r2SCAN+SOC predicts that CsCl-type AlRu (using the TiRu cell parameters) has a C44 of 100.5 GPa, a Poisson's ratio (Hill) of 0.252, a vL (polycrystal) of 6.042 km/s, a speed of sound (shear waves, polycrystal) of 3.478 km/s and a θD from the mean sound velocity of 472.4 K. In the lab, unstrained AlRu (Pm-3m) shows a Poisson's ratio of 0.28 (polycrystal, experimental column of Table 8).

MACE-MPA-0 (machine-learned potential) predicts that V2O2Se in I4/mmm has a C44 of 58.39 GPa, a Poisson's ratio (Hill) of 0.291, a vL (polycrystal) of 6.716 km/s, a speed of sound (shear waves, polycrystal) of 3.646 km/s and a θD from the mean sound velocity of 511.7 K.

PBE gives trigonal ordered Ga0.5Al0.5As0.5Sb0.5 in P3m1, no. 156 a C44 of 26.27 GPa.

MACE-MPA-0 (machine-learned potential) predicts that tetragonal Ba2ZrSnSe6 in P4/mmm, no. 123 has a C44 of 4.64 GPa.

EAM (force field) gives TiCo2Cu in P3m1 a C44 of 39.73 GPa, a Poisson's ratio (Hill) of 0.348, a vL (polycrystal) of 4.856 km/s, a speed of sound (shear waves, polycrystal) of 2.344 km/s and a θD from the mean sound velocity of 333.2 K.

PET-OMat-S (machine-learned potential) gives Ge7C in P3m1 a C44 of 40.51 GPa.

PET-OMAD-S (machine-learned potential) gives tetragonal ordered In0.75Ga0.25P0.5As0.5 in P-4m2, no. 115 a C44 of 39.16 GPa, a Poisson's ratio (Hill) of 0.295, a Vickers hardness (empirical model) of 4.433 GPa, a vL (polycrystal) of 4.440 km/s, a speed of sound (shear waves, polycrystal) of 2.395 km/s and a θD from the mean sound velocity of 270.8 K.

PET-OMAD-S (machine-learned potential) gives trigonal TiMoCN in P3m1, no. 156 a C44 of 124.5 GPa, a Poisson's ratio (Hill) of 0.268, a vL (polycrystal) of 8.346 km/s, a speed of sound (shear waves, polycrystal) of 4.699 km/s and a θD from the mean sound velocity of 722.4 K.

PBE predicts that cubic CsPbBr3 in Pm-3m (at 2 GPa) has a C44 of 4.23 GPa, a Poisson's ratio (Hill) of 0.342, a vL (polycrystal) of 2.877 km/s, a speed of sound (shear waves, polycrystal) of 1.411 km/s and a θD from the mean sound velocity of 138.6 K. In the lab, CsPbBr3 (Pm-3m) shows a C44 of 2.45 GPa (at 420 K, by inelastic neutron scattering, on a single crystal).

PBEsol predicts that tetragonal HfMoN2F2 in P-4m2, no. 115 has a C44 of 50.82 GPa, a largest on-site spin moment of 1.597 μ_B, a Poisson's ratio (Hill) of 0.338, a vL (polycrystal) of 6.312 km/s, a speed of sound (shear waves, polycrystal) of 3.124 km/s and a θD from the mean sound velocity of 472.7 K.

AM05 predicts that wurtzite GaSb has a C44 of 25.53 GPa, a Poisson's ratio (Hill) of 0.240, a Vickers hardness (empirical model) of 4.702 GPa, a vL (polycrystal) of 4.094 km/s, a speed of sound (shear waves, polycrystal) of 2.393 km/s and a θD from the mean sound velocity of 256.5 K. In experiments on GaSb (F-43m), the longitudinal speed of sound is 4.3 km/s, the transverse speed of sound is 2.52 km/s and the Debye temperature is 266 K. In experiments on GaSb (sphalerite, F-43m), the Poisson's ratio is 0.3. In experiments on GaSb (zincblende, F-43m), the hardness is 450 kgf/mm².

MACE-MPA-0 (machine-learned potential) gives trigonal NbMoCN in P3m1, no. 156 a C44 of 117.5 GPa, a Poisson's ratio (Hill) of 0.329, a vL (polycrystal) of 7.776 km/s, a speed of sound (shear waves, polycrystal) of 3.928 km/s and a θD from the mean sound velocity of 593.6 K.

SevenNet-0 (machine-learned potential) gives rhombohedral Ni3SO6 in R3, no. 146 (remark: not the ground state) a C44 of 64.14 GPa, a Poisson's ratio (Hill) of 0.330, a vL (polycrystal) of 6.951 km/s, a speed of sound (shear waves, polycrystal) of 3.501 km/s and a θD from the mean sound velocity of 555.9 K.

PET-OMat-S (machine-learned potential) predicts that trigonal CoCu2 in P-3m1, no. 164 has a C44 of 50.73 GPa, a Poisson's ratio (Hill) of 0.325, a vL (polycrystal) of 5.163 km/s, a speed of sound (shear waves, polycrystal) of 2.629 km/s and a θD from the mean sound velocity of 388.9 K.

PET-OMAD-S+D3(BJ) (machine-learned potential) gives trigonal ordered In0.75Ga0.25Se in P3m1, no. 156 a C44 of 6.16 GPa.

PET-MAD-S 1.6 (machine-learned potential) predicts that tetragonal Sc2GaN3 in P4/mmm, no. 123 has a C44 of 163.7 GPa, a Poisson's ratio (Hill) of 0.202, a vL (polycrystal) of 8.860 km/s, a speed of sound (shear waves, polycrystal) of 5.417 km/s and a θD from the mean sound velocity of 806.4 K.

Stillinger-Weber (force field) predicts that trigonal ordered Cd0.75Hg0.25S0.75Se0.25 in P3m1, no. 156 has a C44 of 31.04 GPa, a Poisson's ratio (Hill) of 0.258, a vL (polycrystal) of 4.261 km/s, a speed of sound (shear waves, polycrystal) of 2.434 km/s and a θD from the mean sound velocity of 273.2 K.

SevenNet-l3i5 (machine-learned potential) predicts that trigonal Fe3Co10Pt in P3m1, no. 156 has a C44 of 103.3 GPa.

PBEsol gives ZnHg2STe2 in P3m1 (on the lattice of CdHg2STe2) a C44 of 15.54 GPa, a Poisson's ratio (Hill) of 0.283, a vL (polycrystal) of 2.905 km/s, a speed of sound (shear waves, polycrystal) of 1.598 km/s and a θD from the mean sound velocity of 168.2 K.

PBEsol gives B2 MgAu in Pm-3m a C44 of 58.62 GPa, a direction-averaged Drude plasma frequency of 8.854 eV, a bulk resistivity × MFP, directional mean of 8.677 10⁻¹⁶ Ω m² and a Poisson's ratio (Hill) of 0.344.

PBEsol gives cubic LaAu in Pm-3m, no. 221 a C44 of 20.62 GPa, a Poisson's ratio (Hill) of 0.391, a vL (polycrystal) of 3.021 km/s, a speed of sound (shear waves, polycrystal) of 1.280 km/s and a θD from the mean sound velocity of 146.2 K.

SevenNet-l3i5 (machine-learned potential) gives Na2OsSe4 in P-62m a C44 of 11.10 GPa.

PET-MAD-S 1.6 (machine-learned potential) gives tetragonal ordered Rb0.5Na0.5MgF3 in P4/mmm, no. 123 a C44 of 40.01 GPa, a Poisson's ratio (Hill) of 0.253, a vL (polycrystal) of 6.259 km/s, a speed of sound (shear waves, polycrystal) of 3.598 km/s and a θD from the mean sound velocity of 512.2 K.

SevenNet-0 (machine-learned potential) gives Sr2HfNbO6 in P4/mmm a C44 of 54.37 GPa, a Poisson's ratio (Hill) of 0.305, a vL (polycrystal) of 6.309 km/s, a speed of sound (shear waves, polycrystal) of 3.340 km/s and a θD from the mean sound velocity of 461.5 K.

PBEsol predicts that wurtzite CdO has a C44 of 17.68 GPa, a Poisson's ratio (Hill) of 0.427, a vL (polycrystal) of 4.343 km/s, a speed of sound (shear waves, polycrystal) of 1.552 km/s and a θD from the mean sound velocity of 208.1 K. As measured, CdO (cubic, Fm-3m) has a Debye temperature of 415 K.

PET-OMAD-S (machine-learned potential) predicts that W3VGeSi7 in I4mm has a C44 of 164.7 GPa.

r2SCAN gives wurtzite HgTe a C44 of 11.04 GPa, a Poisson's ratio (Hill) of 0.349, a vL (polycrystal) of 2.741 km/s, a speed of sound (shear waves, polycrystal) of 1.321 km/s and a θD from the mean sound velocity of 134.3 K. In experiments on HgTe (F-43m), the Poisson's ratio is 0.35 (290 K, Hill average from single-crystal stiffnesses) and the longitudinal speed of sound is 2.76 km/s (298 K). In experiments on HgTe (zincblende, F-43m), the Debye temperature is 143 K (T → 0 limit, from elastic constants, ultrasonic pulse superposition).

PET-OMat-S (machine-learned potential) predicts that ZrCrMo4N6 in P3m1 has a C44 of 229.5 GPa, a Poisson's ratio (Hill) of 0.245, a vL (polycrystal) of 7.939 km/s, a speed of sound (shear waves, polycrystal) of 4.612 km/s and a θD from the mean sound velocity of 702.9 K.

EAM (force field) predicts that rhombohedral CoNi2Cu2 in R-3m, no. 166 has a C44 of 58.83 GPa.

PET-OMat-S (machine-learned potential) predicts that tetragonal FeAu2Ni in P4/mmm, no. 123 (remark: not the ground state) has a C44 of 75.57 GPa.

MACE-MPA-0+D3(BJ) (machine-learned potential) gives hexagonal ordered W0.5Mo0.5SSe in P-6m2, no. 187 a C44 of 12.25 GPa and a Poisson's ratio (Hill) of 0.230.

PET-OMat-S (machine-learned potential) predicts that tetragonal YSc2InN4 in I-4m2, no. 119 has a C44 of 125.2 GPa.